Simulation summary

* ordered ZnS₀.₆Se₀.₄ in #160: r²SCAN harmonic average of the effective mass of holes over crystal directions 0.419 m₀
* Mn₄W₂GeSi in #123: HSE12 volume 12.1 Å³ per atom
* MnSr₃O in #221: GGA-PBEsol enthalpy of formation -0.75 eV atom⁻¹
* Au₂CuAg₂ in #107: AM05 enthalpy of formation -0.01 eV atom⁻¹
* RbCoO6Cl in P312: r²SCAN magnetic moment 0.11 μB per atom
* CdHgSTe in #160: r²SCAN Voigt–Reuss–Hill shear modulus 13.77 GPa, E_VRH 37.66 GPa, elastic stiffness c11 70.14 GPa, elastic stiffness c12 36.59 GPa, elastic stiffness c13 33.24 GPa, elastic stiffness c33 78.50 GPa
* Fe3C in P6322, -2.25% biaxial strain in the (0001) plane, other dimensions held: DFT-LDA average DOS within approximately ±0.2 eV of the Fermi level 0.852 states/eV per atom, spin polarisation in the vicinity of the Fermi level -27.91 %, maximum atom-resolved spin moment 1.592 μB
* Pb₂SrN₂ in #164: HSE calculated min. direct gap 1.122 eV
* TiSHCl in #160: HSE06+D3 calculated band gap Eg 2.14 eV
* Sc2SbPO6 in R3m: HSE calculated min. direct gap 4.498 eV
* Cu₃CoNi₄O₈ in #166: r²SCAN (remark: doubtful) magnetic moment 0.57 μB per atom
* Ta3Sn in Pm-3n: GGA-PBEsol volume 18.2 Å³ per atom; vs expt.: volume 18.36 Å³/atom (diffraction)